DFT results

Rb2IBr [P4/mmm] by PBE+D3 → elastic constant C33 29.20 GPa, elastic constant C44 4.45 GPa
In3Ga2AlN6 [P3m1] by PBEsol → elastic constant C33 311.9 GPa, elastic constant C44 57.39 GPa, Poisson's ratio (Hill average) 0.305, Vickers hardness (empirical estimate) 10.68 GPa, longitudinal speed of sound in a polycrystal 6.359 km/s, transverse speed of sound in a polycrystal 3.371 km/s
hexagonal diamond Si by PBE → elastic constant C33 205.4 GPa, elastic constant C44 48.94 GPa, Poisson's ratio (Hill average) 0.217, Vickers hardness (empirical estimate) 9.329 GPa, longitudinal speed of sound in a polycrystal 8.648 km/s, transverse speed of sound in a polycrystal 5.202 km/s [measured: Si (Fd-3m): Poisson's ratio 0.27 (298 K), microindentation hardness 1150 kgf/mm², transverse speed of sound 5.41 km/s; Si (diamond structure, Fd-3m): longitudinal speed of sound 8.433 km/s]
K2Sb2ZrS6 [P-3] by PBEsol → elastic constant C33 47.76 GPa, elastic constant C44 11.81 GPa
wurtzite AlP by LAK → elastic constant C33 192.4 GPa, elastic constant C44 45.72 GPa
HfO2 [P42/nmc] by PBEsol → elastic constant C33 341.5 GPa, elastic constant C44 30.23 GPa, Poisson's ratio (Hill average) 0.333 [measured: HfO2 (phase not stated): Poisson's ratio 0.2]
MgTiO3 [R-3], on the lattice of MgSiO3 by PBEsol → elastic constant C33 410.7 GPa, elastic constant C44 121.3 GPa
BaZnAsF [P4/nmm] by PBE → elastic constant C33 67.75 GPa, elastic constant C44 19.93 GPa, Poisson's ratio (Hill average) 0.292, longitudinal speed of sound in a polycrystal 3.787 km/s, transverse speed of sound in a polycrystal 2.052 km/s, elastic Debye temperature 243.6 K [measured: Debye temperature 292 K (polycrystal, calorimetric, T^3 term of the low-temperature specific heat)]
MgPbO3 [R3c] by r2SCAN+rVV10 → elastic constant C33 200.8 GPa, elastic constant C44 75.20 GPa, Poisson's ratio (Hill average) 0.272, longitudinal speed of sound in a polycrystal 5.520 km/s, transverse speed of sound in a polycrystal 3.089 km/s, elastic Debye temperature 447.9 K
TaN [P-6m2], on the lattice of WN by PBEsol → elastic constant C33 958.9 GPa, elastic constant C44 301.9 GPa
MgZnTe2 [P-4m2] by PBEsol → elastic constant C33 60.18 GPa, elastic constant C44 20.38 GPa, Poisson's ratio (Hill average) 0.333, longitudinal speed of sound in a polycrystal 3.703 km/s, transverse speed of sound in a polycrystal 1.854 km/s, elastic Debye temperature 198.2 K
GeSi3C3Sn [P3m1] by GFN1-xTB (tight binding) → elastic constant C33 299.4 GPa, elastic constant C44 33.61 GPa, Poisson's ratio (Hill average) 0.313, Vickers hardness (empirical estimate) 8.917 GPa, longitudinal speed of sound in a polycrystal 6.933 km/s, transverse speed of sound in a polycrystal 3.616 km/s